First-principles data

Crystal  measured  Theory  Average volume per atom [Å³/atom]
Cu3Au-type Pt<sub>3</sub>Pb  volume = 16.71 Å³/atom (diffraction)  SCAN  16.7